DFT results

Cu1 O4 Rb4 [Cm] by r2SCAN meta-GGA -> largest atomic magnetic moment 0.42 μ_B, μ_0M_s 0.06 T, energy of the lowest non-ferromagnetic order relative to the ferromagnetic state 0.0 meV per magnetic atom
Lu2 O3 [P$\bar{4}$m2] by r2SCAN meta-GGA -> atomic volume 14.6 Å³ per atom; vs experiment: Lu2 O3 (I213): volume = 14.02 Å³/atom (diffraction)
C1 Cl4 O1 Pt2 [P$\bar{1}$] by r²SCAN+D4 -> ΔH$_f$ -0.64 eV/atom
Cl2 Nd2 O7 Ta2 [C2/m] by HSE06 hybrid DFT (remark: 4f levels left out) -> computed minimum vertical gap between the valence and conduction bands 4.72 eV
F6 K1 Na1 Zr1 [P312] by DFT (PBE) -> ΔH$_f$ -3.37 eV/atom
CeMg3Al5 [Imma] by DFT (PBE) -> density 3.15 g/cm³, E$_{hull}$ (compound itself excluded from the hull) 45 meV atom⁻¹, atomization energy per atom 3.04 eV/atom, electronic density of states at the Fermi level N(E$_F$) 0.95 per eV per atom
Rb2MnF5 [P4/mmm] by DFT (PBE) -> magnetic moment 0.00 μB/atom
NiMnSb2O8 [Imm2] by r²SCAN+U -> atomic volume 10.7 Å³ per atom
Ga1 Sc6 Zn1 [P$\bar{6}$m2] by r2SCAN meta-GGA -> magnetic moment 0.34 μB/atom
Y5S7 [C2/m] by r2SCAN meta-GGA -> ΔH$_f$ -2.40 eV/atom
B1 Cl4 Cs1 [P4$_2$/nmc] by r²SCAN+rVV10 -> ΔH$_f$ -1.65 eV/atom; vs experiment: B1 Cl4 Cs1 (phase not stated): formation enthalpy = -225 kcal/mol
C2 Fe2 O7 [P$\bar{1}$] by DFT (PBE) -> ΔH$_f$ -1.27 eV/atom
O8 Ra4 Sr1 U1 [C2] by r2SCAN meta-GGA -> computed bandgap energy 1.92 eV
B1 H4 Li1 [F$\bar{4}$3m] by r²SCAN+rVV10 -> magnetic moment 0.00 μB/atom
Ag1 Cu1 In2 Se4 [I$\bar{4}$] by r²SCAN+rVV10 -> magnetic moment 0.00 μB/atom
CsAgCl2 [Cmcm] by r2SCAN meta-GGA -> density 4.30 g/cm³, E$_{hull}$ (compound itself excluded from the hull) -4 meV atom⁻¹, atomization energy per atom 2.99 eV/atom